{"formula": "SnHfO₃", "sg": "R3m", "case": "-4.5% biaxial (0001) strain at constant perpendicular cell length", "xc": "PBEsol", "remark": "without LO-TO splitting", "highest zone-center phonon frequency [cm-1]": 730}
{"formula": "AuGaTe₂", "sg": "I4̄2d", "case": "lattice fixed to that of AuInTe₂", "xc": "r2SCAN", "remark": "without LO-TO splitting", "highest zone-center phonon frequency [cm-1]": 168}
{"formula": "Mg₃ZnAg₂", "sg": "P4/mmm", "xc": "PET-MAD-S 1.6 (machine-learned potential)", "remark": "without LO-TO splitting", "highest zone-center phonon frequency [cm-1]": 248}
{"formula": "SrCa₂O₃", "sg": "P3̄m1", "case": "3 GPa", "xc": "PBEsol", "remark": "without LO-TO splitting", "highest zone-center phonon frequency [cm-1]": 506}
{"formula": "Ta2NbVS8", "sg": "Pmm2", "xc": "rVV10", "remark": "without LO-TO splitting", "highest zone-center phonon frequency [cm-1]": 382}
{"formula": "CdAuSn", "sg": "F-43m", "xc": "HSE06", "remark": "without LO-TO splitting", "highest zone-center phonon frequency [cm-1]": 121}
{"formula": "MgGa2SnN4", "sg": "Pmm2", "xc": "r2SCAN", "remark": "without LO-TO splitting", "highest zone-center phonon frequency [cm-1]": 696}
{"formula": "In₄AlPAs₄", "sg": "Imm2", "case": "uniaxial strain ε = +3% along [100]", "xc": "r2SCAN", "remark": "without LO-TO splitting", "highest zone-center phonon frequency [cm-1]": 343}
{"formula": "PtNi₃", "sg": "R3̄m", "xc": "EAM (force field)", "remark": "without LO-TO splitting", "highest zone-center phonon frequency [cm-1]": 300}
{"formula": "Lu₂C₃N₆", "sg": "R32", "case": "+1.5% (101̄0) biaxial strain", "xc": "r2SCAN", "remark": "without LO-TO splitting", "highest zone-center phonon frequency [cm-1]": 2075, "experiment": "unstrained Lu2C3N6 (R-3c): highest zone-centre phonon 2080 cm⁻¹ (infrared)"}
{"formula": "RbK₂P", "sg": "Fm3̄m", "xc": "MACE-MPA-0+D3(BJ) (machine-learned potential)", "remark": "without LO-TO splitting", "highest zone-center phonon frequency [cm-1]": 173}
{"formula": "GaAl₄P₅", "sg": "I4̄", "case": "+1.6% (001) biaxial strain", "xc": "r2SCAN", "remark": "without LO-TO splitting", "highest zone-center phonon frequency [cm-1]": 434}